Simulation summary

We ran DFT-r2SCAN on monoclinic KLaGeS<sub>4</sub> (P2<sub>1</sub>) and found that its D<sub>calc</sub> is 3.31 g/cm³, its energy above the convex hull of competing phases is -35 meV atom⁻¹ and its energy of cohesion is 4.43 eV/atom. We ran DFT-r2SCAN on a neutral Ca vacancy in Ca2Au6Sb (P-3) (Ca-rich) and found that its E<sub>form</sub> is 3.21 eV. When MgZnSn2As2P2 (C2) is calculated with DFT-r2SCAN, the D<sub>calc</sub> is 4.46 g/cm³, the energy above the convex hull of competing phases is 15 meV atom⁻¹ and the energy of cohesion is 3.09 eV/atom. When cubic Mo<sub>26</sub>Ag (Im-3m) (nonmagnetic calculation) is calculated with DFT-r2SCAN, the cell volume per atom is 15.7 A^3/atom. When hexagonal FeSn is calculated with DFT-r2SCAN, the largest atomic magnetic moment is 2.60 Bohr magnetons, the magnetization is 0.76 T, the absolute value of the spin polarization at E<sub>F</sub> is 7 % and the magnetic energy difference ΔE = E<sub>other</sub> − E<sub>FM</sub> (lowest-energy other order) is 12 meV per magnetic atom. In experiments on it, the ordered moment is 1.85 μB (for Fe, at 100 K, by neutron diffraction, on a powder). When Y16Si31P (Fmm2) is calculated with DFT-PBEsol, the total magnetic moment per atom is 0.00 μ_B/atom. When Y4BiIn3(AsO4)8 (I-42m) is calculated with DFT-r2SCAN, the r2SCAN high-frequency relative permittivity is 3.64. When the (323) surface of Ti5NbIr6 (Immm) is calculated with DFT-r2SCAN, the work function φ is 4.01 eV. When La2Pt7In12 (P-6) is calculated with DFT-r2SCAN, the cell volume per atom is 21.5 A^3/atom. When the (001) surface of NdCo2B2 (I4/mmm) (slab: large) is calculated with learned potential, on a structure that it relaxed and DFT didn't, the MLIP adsorption energy of CO at the MLIP-relaxed geometry, without DFT relaxation is -1.74 eV. When tetragonal ordered CaCd<sub>0.5</sub>Zn<sub>0.5</sub>S<sub>2</sub> (I-42m) is calculated with DFT-r2SCAN, the separation between the STH level and the top of the valence band is 0.95 eV and the E<sub>ST</sub>(h⁺) is 0.19 eV. We ran r2SCAN+rVV10 on La3PtSn (Pnma) and found that its total magnetic moment per atom is 0.00 μ_B/atom. When cubic Ne<sub>63</sub>Tl (Fm-3m) is calculated with DFT-r2SCAN, the D<sub>calc</sub> is 1.94 g/cm³, the energy above the convex hull of competing phases is 42 meV atom⁻¹, the energy of cohesion is 0.03 eV/atom and the DOS at the Fermi level is 0.24 per eV per atom. When monoclinic ordered AgTe<sub>0.5</sub>Se<sub>0.5</sub> (Cm) is calculated with r2SCAN+rVV10, the D<sub>calc</sub> is 6.75 g/cm³, the energy above the convex hull of competing phases is 88 meV atom⁻¹, the energy of cohesion is 2.89 eV/atom and the DOS at the Fermi level is 0.17 per eV per atom. We ran r2SCAN+U+rVV10 on triclinic MnMo<sub>3</sub>Sb<sub>4</sub>O<sub>4</sub>F<sub>36</sub> (P1) and found that its enthalpy of formation is -2.35 eV/atom. When Sr2CrTaO6 (Fm-3m) is calculated with DFT-HSE06, the computed smallest direct band-gap energy E<sub>g</sub>,dir is 4.11 eV, the D<sub>calc</sub> is 6.84 g/cm³ and the energy above the convex hull of competing phases is -51 meV atom⁻¹.